DFT results

* InAl4Sb4P in Cm, No. 8: r2SCAN theoretical lowest direct band-gap energy E_dir 1.045 eV
* Ge3C in R-3m, No. 166: LDA atomic volume 16.4 A^3/atom
* Ti2TaCu3 in Pmmm, No. 47, with the lattice vectors of Ti2TaAl3: PBEsol density of states N(E) averaged over approximately E_F ± 0.2 eV 1.204 states/eV per atom, bulk resistivity × MFP, directional mean 6.881 10⁻¹⁶ Ω m²
* Sn3Se4Te2 in C2/m, No. 12: rVV10 theoretical density 5.793 g/cm^3, mean nearest-neighbour distance 2.798 Å, length of lattice vector a 13.49 Å, unit cell dimension b 3.956 Å, c lattice constant 10.13 Å, lattice angle β of the conventional cell 100.7 deg
* B3PAsSb in P3m1: MACE-MPA-0 (machine-learned potential) incompressibility 145 GPa
* Rb5NaSOTe in P4mm, No. 99: HSE06 theoretical band gap E_g 2.11 eV
* GaAlTeS2 in Cmc21, No. 36: HSE06+D3(BJ) electron effective mass m* 0.48 mₑ
* IrAl in P3m1, No. 156, with the lattice vectors of NiAl: HSE06 theoretical band gap E_g 0.00 eV
* NaCaCdSb in F-43m, No. 216: PBEsol+D3(BJ) atomic volume 24.6 A^3/atom
* SrTiO3 (strontium titanate) in R-3c, No. 167: rigid-ion Morse (force field) (remark: doubtful) atomic volume 12.1 A^3/atom [lab value: SrTiO3 (Pm-3m): volume 11.91 Å³/atom (diffraction)]
* ZnTlAlSe3Te in P1, No. 1, (001) plane strained biaxially by -1.5%: HSE06 theoretical band gap E_g 1.30 eV
* SrPtO3 in Imma: HISS electron effective mass m* 0.49 mₑ
* CCl4 (carbon tetrachloride) in I-42m, No. 121: vdW-DF-cx atomic volume 26.1 A^3/atom
* YInCu in I4mm, No. 107: HSE06 density of states N(E) averaged over approximately E_F ± 0.2 eV 0.398 states/eV per atom, average electron speed at the Fermi level 6.983 10⁵ m/s
* HfTi3Si2C6 in P3m1, No. 156, (0001) plane strained biaxially by -1.5%: PBEsol strain energy 5.884 meV atom⁻¹, mean in-plane stress σ_∥ (positive = tensile) -5.163 GPa
* BeBiO3 in R3, No. 146: MACE-MPA-0+D3(BJ) (machine-learned potential) (remark: without LO-TO splitting) highest optical phonon frequency at Γ 802 1/cm